Task: estimate the DFT-LDA result for GeAs2Te4 in R-3m.
Answer: theoretical maximum gap around the Fermi energy 0.277 eV and theoretical gap between the highest occupied and lowest unoccupied levels 0.277 eV

In the lab, undoped Sr2Cu2ZnO2S2 (I4/mmm) shows a band gap of 2.5 eV.
Q: What does vdW-DF2 give for a Cl_S center in Sr2Cu2ZnO2S2 in I4/mmm (with 10% chlorine)?
A: The theoretical maximum gap around the Fermi energy is 0.661 eV and the theoretical gap between the highest occupied and lowest unoccupied levels is 0.000 eV.

Q: What does DD-RSH-CAM give for Sc2ZnO4 in R3m?
A: The theoretical maximum gap around the Fermi energy is 6.724 eV and the theoretical gap between the highest occupied and lowest unoccupied levels is 6.724 eV.

Q: What does RS-DDH give for a N_P center (next to 1 Ga and 3 In) in In4GaP2As3 in P1 (1 of 6 replaced)?
A: The theoretical maximum gap around the Fermi energy is 0.220 eV and the theoretical gap between the highest occupied and lowest unoccupied levels is 0.220 eV.

Task: estimate the r2SCAN meta-GGA result for a Li_Na center (site 1 of 2) in Na4AgI5 in R-3m (1 of 16 replaced).
Answer: theoretical maximum gap around the Fermi energy 3.278 eV and theoretical gap between the highest occupied and lowest unoccupied levels 3.278 eV

Q: What does HSE06 hybrid DFT give for a Te_As center (site 4 of 4) in BiAs2S4 in P1 (1 of 8 replaced)?
A: The theoretical maximum gap around the Fermi energy is 0.916 eV, the theoretical gap between the highest occupied and lowest unoccupied levels is 0.815 eV, the total spin moment per cell is 1 μ_B and the max. atomic spin moment m_s is 0.420 μ_B.

Task: estimate the HSE06 hybrid DFT result for a Hf_Bi center (site 2 of 2) in Y3BiO7 in P-1 (1 of 4 replaced).
Answer: theoretical maximum gap around the Fermi energy 2.369 eV, theoretical gap between the highest occupied and lowest unoccupied levels 2.369 eV, total spin moment per cell 1 μ_B and max. atomic spin moment m_s 0.472 μ_B

Task: estimate the HSE06 hybrid DFT result for Tl2Pb2Se3 in P-1.
Answer: theoretical maximum gap around the Fermi energy 0.575 eV and theoretical gap between the highest occupied and lowest unoccupied levels 0.575 eV

Q: What does HSE06 hybrid DFT give for Cs2Sr2AsBi in P4mm?
A: The theoretical maximum gap around the Fermi energy is 1.445 eV and the theoretical gap between the highest occupied and lowest unoccupied levels is 1.445 eV.

Q: What does HSE06 hybrid DFT give for a Br_Se center (6-fold site) in Ca6ZrSe8 in I4/mmm (1 of 16 replaced)?
A: The theoretical maximum gap around the Fermi energy is 2.546 eV and the theoretical gap between the highest occupied and lowest unoccupied levels is 0.000 eV.

Q: What does r²SCAN+D3(BJ) give for a Na_Li center in LiSr2SiO4F in P21/m (1 of 4 replaced)?
A: The theoretical maximum gap around the Fermi energy is 5.698 eV and the theoretical gap between the highest occupied and lowest unoccupied levels is 5.698 eV.

In the lab, AgCd2GaSe4 (Pmn21) shows a band gap of 1.7 eV (293 K, optical absorption edge).
Q: What does HSE06 hybrid DFT give for wurtz-stannite AgCd2GaSe4?
A: The theoretical maximum gap around the Fermi energy is 1.513 eV and the theoretical gap between the highest occupied and lowest unoccupied levels is 1.513 eV.

Q: What does HISS give for a Bi_Se center in a sheet of Si2Se (1 of 16 replaced)?
A: The theoretical maximum gap around the Fermi energy is 0.870 eV, the theoretical gap between the highest occupied and lowest unoccupied levels is 0.870 eV, the total spin moment per cell is 1 μ_B and the max. atomic spin moment m_s is 0.333 μ_B.

Q: What does HSE06 hybrid DFT give for a sheet of HfSnPtS6?
A: The theoretical maximum gap around the Fermi energy is 2.507 eV and the theoretical gap between the highest occupied and lowest unoccupied levels is 2.507 eV.

Task: estimate the PBEsol+D3 result for a C_B center (site 2 of 2) in BS2 in P21/c (1 of 8 replaced) (remark: doubtful).
Answer: theoretical maximum gap around the Fermi energy 0.931 eV

Task: estimate the revTPSS result for Cs3H2F in P-3m1.
Answer: theoretical maximum gap around the Fermi energy 3.323 eV and theoretical gap between the highest occupied and lowest unoccupied levels 3.323 eV